Computed values

trigonal In6SbAs2P3 (space group P31m, No. 157) by WC => aggregate compressional wave velocity VP 4.236 km s⁻¹, polycrystalline shear wave velocity 2.257 km s⁻¹, Debye temperature derived from elastic moduli 246.9 K
β-gallium nitride by PBE => aggregate compressional wave velocity VP 7.211 km s⁻¹, polycrystalline shear wave velocity 4.170 km s⁻¹, Debye temperature derived from elastic moduli 605.9 K; vs expt.: GaN (P63mc): longitudinal speed of sound = 7.8 km/s (from the single-crystal elastic constants), transverse speed of sound = 4.44 km/s (from the single-crystal elastic constants); GaN (wurtzite, P63mc): Debye temperature = 600 K
rock-salt strontium selenide by PBE => aggregate compressional wave velocity VP 4.241 km s⁻¹, polycrystalline shear wave velocity 2.528 km s⁻¹, Debye temperature derived from elastic moduli 263.4 K
CoTi (space group Pm-3m) by PET-OMat-S (machine-learned potential) => aggregate compressional wave velocity VP 5.849 km s⁻¹, polycrystalline shear wave velocity 3.046 km s⁻¹, Debye temperature derived from elastic moduli 428.8 K; vs expt.: Debye temperature = 400 K (from elastic constants, quoted from Siethoff)